Calculations on tetragonal ordered AlAs0.5P0.5 (space group P-4m2, no. 115) with DFT (r2SCAN) yield a cell volume per atom of 21.7 Å^3/atom.
With DFT (PBE), we obtain for tetragonal NiCuAl2 (space group P4/mmm, no. 123) a cell volume per atom of 12.7 Å^3/atom.
Calculations on cubic CuAg3Br4 (space group Pm-3m, no. 221) with DFT (PBEsol) yield a cell volume per atom of 21.9 Å^3/atom.
With DFT (LDA), we obtain for rhombohedral ordered Ga0.75Al0.25P (space group R3m, no. 160) a cell volume per atom of 19.7 Å^3/atom.
Calculations on L10 TiAl (+1% uniaxial strain along [110]) with DFT (r2SCAN) yield a cell volume per atom of 16.1 Å^3/atom.
Calculations on NaCl-type AgI with DFT (PBEsol) yield a cell volume per atom of 26.8 Å^3/atom. As measured, AgI (P6mm) has a volume of 34.45 Å³/atom (diffraction).
With PET-MAD-S 1.6 (machine-learned potential), we obtain for alpha-Sc a cell volume per atom of 25.2 Å^3/atom. When Sc (P63/mmc) is measured, the volume is 25.00 Å³/atom (diffraction).
Calculations on rocksalt InTe with PBE+D3 yield a cell volume per atom of 30.3 Å^3/atom. In the lab, it shows a volume of 29.22 Å³/atom (diffraction).
Calculations on cubic InP (space group F-43m, no. 216) with GFN1-xTB (tight binding) yield a cell volume per atom of 26.7 Å^3/atom. As measured, InP (F-43m) has a volume of 25.27 Å³/atom (diffraction).
Calculations on tetragonal LaC2 with PET-OMAD-S (machine-learned potential) yield a cell volume per atom of 16.6 Å^3/atom. Measurements on it find a volume of 16.95 Å³/atom (diffraction).
Calculations on C15 ZrZn2 (-1% uniaxial strain along [001]) with DFT (r2SCAN) yield a cell volume per atom of 16.4 Å^3/atom. Measurements on unstrained ZrZn2 (Fd-3m) find a volume of 16.86 Å³/atom (diffraction).
With DFT (PBEsol), we obtain for fluorite-type ScH2 (space group Fm-3m, no. 225) a cell volume per atom of 8.8 Å^3/atom. Measurements on it find a volume of 9.12 Å³/atom (diffraction).
Calculations on tetragonal ordered Hf0.5Ti0.5Si (space group P4/mmm, no. 123) with DFT (LDA) yield a cell volume per atom of 17.0 Å^3/atom.
Calculations on TiSi (space group Fm-3m) with vdW-DF-C09 yield a cell volume per atom of 16.2 Å^3/atom.
With PW91, we obtain for cubic WNb (space group Pm-3m, no. 221) a cell volume per atom of 17.1 Å^3/atom.
With DFT (LDA), we obtain for tetragonal AgAuI2 (space group I4/mcm, no. 140) a cell volume per atom of 25.1 Å^3/atom.
With DFT (LDA), we obtain for half-Heusler HfNiSn (space group F-43m) a cell volume per atom of 18.0 Å^3/atom. As measured, it has a volume of 18.77 Å³/atom (diffraction).
With PET-OMAD-S (machine-learned potential), we obtain for antifluorite Rb2S (space group Fm-3m) a cell volume per atom of 37.6 Å^3/atom. Experimentally, it has a volume of 37.31 Å³/atom (diffraction).
Calculations on vacancy-ordered double perovskite Cs2SnBr6 (space group Fm-3m) with DFT (PBEsol) yield a cell volume per atom of 35.1 Å^3/atom.
Calculations on tetragonal VTiNbN3 (space group I4mm, no. 107) with MACE-MPA-0 (machine-learned potential) yield a cell volume per atom of 9.8 Å^3/atom.
With optB86b-vdW, we obtain for hexagonal MoVN2 (space group P-6m2, no. 187) a cell volume per atom of 9.3 Å^3/atom.
Calculations on B2 ScRu (space group Pm-3m) with PET-OMAD-S (machine-learned potential) yield a cell volume per atom of 15.8 Å^3/atom. In the lab, it shows a volume of 16.43 Å³/atom (diffraction).
With DFT (PBEsol), we obtain for rocksalt HfC (space group Fm-3m, no. 225) a cell volume per atom of 12.2 Å^3/atom.
With MACE-MPA-0 (machine-learned potential), we obtain for tetragonal BaRh2P2 (space group I4/mmm, no. 139) a cell volume per atom of 20.6 Å^3/atom.
Calculations on tetragonal Ga2PN (space group P-4m2, no. 115) with DFT (r2SCAN) yield a cell volume per atom of 15.5 Å^3/atom.
With DFT (PBEsol), we obtain for rock-salt LaAs (space group Fm-3m) a cell volume per atom of 28.5 Å^3/atom. Experimentally, LaAs (Fm-3m) has a volume of 29.09 Å³/atom (diffraction).
Calculations on tetragonal ordered Hf0.25Ti0.75N (space group P4/mmm, no. 123) with DFT (PBE) yield a cell volume per atom of 10.2 Å^3/atom.
Calculations on trigonal SrMg2Sb2 (space group P-3m1, no. 164) with PBEsol+D3(BJ) yield a cell volume per atom of 28.6 Å^3/atom. When it is measured, the volume is 29.96 Å³/atom (diffraction).
With DFT (r2SCAN), we obtain for cubic K2SiF6 (space group Fm-3m) a cell volume per atom of 14.3 Å^3/atom. In experiments on it, the volume is 14.47 Å³/atom (diffraction).
Calculations on Heusler TiNi2Sn with DFT (PBEsol) yield a cell volume per atom of 13.8 Å^3/atom. Experiment gives TiNi2Sn (Fm-3m) a volume of 14.11 Å³/atom (diffraction).
With DFT (r2SCAN), we obtain for rhombohedral AlCu (space group R-3m, no. 166) a cell volume per atom of 13.3 Å^3/atom. Experiment gives AlCu (C2/m) a volume of 14.03 Å³/atom (diffraction).
With DFT (PBE), we obtain for AuCu2 (space group Fd-3m) a cell volume per atom of 14.0 Å^3/atom.